Simulation summary

formula & symmetry & case & measured & theory & result \\
\hline
Lu-Pd-Pt compound LuPd$_2$Pt & P4/mmm & - & - & phonons alone in r2SCAN, at 300 K & electron λ$_{mfp}$ (300 K, r2SCAN) 17.3 nm \\
antifluorite K$_2$O & Fm-3m & - & - & HSE06 & calculated band gap 3.2 eV \\
Au-Cd-Sn compound AuCdSn & F-43m & - & - & PBEsol & bulk resistivity at room temperature 8 micro-ohm cm \\
SrGeF$_4$ & P4/nmm & - & - & the Bethe-Salpeter equation (on r2SCAN's bands) & lowest singlet exciton binding energy from the Bethe–Salpeter equation 1.100 eV; first bright exciton energy above S$_1$ 0.000 meV; total oscillator strength of the lowest bright exciton 8.07 per nm³; lowest bright exciton oscillator strength for optimally polarised light 12.1 per nm³; exciton singlet–triplet splitting 839.1 meV \\
sodium scandium selenide (NaScSe$_2$) & R-3m & - & - & r2SCAN+rVV10 & magnetic moment per atom 0.0 Bohr magnetons per atom \\
TaSeS & P63/mmc & - & - & r²SCAN & integrated solar absorptance A$_{sol}$ of an optically flat surface 62 %; T$_{vis}$ (daylight, 200 nm thick film) 5 % \\
ScRe4Si2 & Cmmm & element: Sc & - & a learned potential, harmonic, on a structure that the potential relaxed and DFT didn't & minimum optical mode frequency at Γ from a machine-learning force field (MLFF, imaginary modes negative) 139 1/cm; ω$_{max}$(Γ) (MLIP, no LO-TO splitting) 506 1/cm; lowest cell-doubling zone-boundary phonon frequency (MLIP, imaginary modes shown as negative) 42 1/cm; largest imaginary phonon frequency from a machine-learning potential (given as negative, 0 if none) 0 1/cm; highest phonon wavenumber calculated with a machine-learning force field 511 1/cm; average phonon frequency from a machine-learning interatomic potential 211 1/cm \\
NaOH & Cmcm & - & NaOH (P21/m): volume = 10.98 Å³/atom (diffraction) & r²SCAN & average volume per atom 10 Å3/atom \\
NbNi2Ir & Pmmn & - & - & PBEsol & crystallographic density D$_x$ 12.95 g cm⁻³; density of states at the Fermi energy 0.40 per eV per atom \\
Zn$_2$PN$_3$ & Cmc2$_1$ & - & band gap = 3.7 eV (powder, diffuse reflectance) & DD-r2SCANH with spin-orbit coupling & calculated band gap 4.8 eV \\
thallium copper titanium telluride (TlCuTiTe$_3$) & P2$_1$/m & - & - & r²SCAN & average volume per atom 28 Å3/atom \\
bismuth thorium telluride (BiThTe) & Immm & - & - & r2SCAN+rVV10 & magnetic moment per atom 0.0 Bohr magnetons per atom \\
OsCePN & P4/nmm & U: 5, valence: 4 & - & r2SCAN+U, with Ce⁴⁺ and U = 5 eV & r2SCAN+U energy of the lowest unoccupied 4f state 0.7 eV \\
FrUTaO6 & P2/c & no spin & - & r²SCAN & compression modulus 97 GPa \\
Y-Pd-Al compound YPd$_2$Al$_3$ & P6/mmm & - & - & r²SCAN & crystallographic density D$_x$ 6.05 g cm⁻³; energy above the convex hull of competing phases -37 meV/atom; density of states at the Fermi energy 0.38 per eV per atom \\
Zn$_2$VO$_7$I & Pc & - & volume = 12.99 Å³/atom (293 K, diffraction) & r2SCAN, at 300 K with vibrations & vibrationally corrected r²SCAN volume at 300 K 13.13 Å3/atom \\